| crystal | space group | functional | remark | result | observed |
|---|---|---|---|---|---|
| AlTa<sub>4</sub>C<sub>3</sub> MAX phase | - | optB86b-vdW | - | cell length a 3.125 angstrom; c 24.171 angstrom | a = 3.08, c = 23.7 Å (MAX phase) |
| orthorhombic ZnCs2Ge3Se8 | P2_12_12_1 | rev-vdW-DF2 | - | cell length a 7.600 angstrom; cell length b 12.424 angstrom; c 17.825 angstrom | a = 7.576, b = 12.619, c = 17.654 Å (293 K, diffraction, on the paper's own axes) |
| monoclinic Al<sub>6</sub>BeO<sub>10</sub> | P2<sub>1</sub>/c | HSE06+D3 | - | cell length a 8.850 angstrom; cell length b 13.706 angstrom; c 9.475 angstrom; lattice angle β 90.03 ° | - |
| monoclinic Ba<sub>6</sub>SbB<sub>3</sub>S<sub>12</sub> | P2<sub>1</sub>/c | r2SCAN+rVV10 | - | cell length a 12.895 angstrom; cell length b 21.103 angstrom; c 8.396 angstrom; lattice angle β 101.65 ° | - |
| cubic ThO<sub>2</sub> | Fm-3m | r2SCAN+D4 | - | cell length a 5.591 angstrom | a = 5.586 Å (fluorite type) |
| orthorhombic I | - | DFT-PBE | it relaxed far from the starting structure | cell length a 9.093 angstrom; c 9.824 angstrom | a = 7.265, c = 9.791 Å (on the paper's own axes) |
| BaTm2ZnO5 | Pnma | DFT-HSE06 | - | cell length a 12.164 angstrom; cell length b 5.635 angstrom; c 6.987 angstrom | a = 12.258, b = 5.684, c = 7.01 Å (diffraction, on the paper's own axes) |
| monoclinic MgSrF<sub>4</sub> | P2<sub>1</sub> | r2SCAN+rVV10 | - | cell length a 7.411 angstrom; cell length b 16.837 angstrom; c 7.772 angstrom; lattice angle β 105.05 ° | - |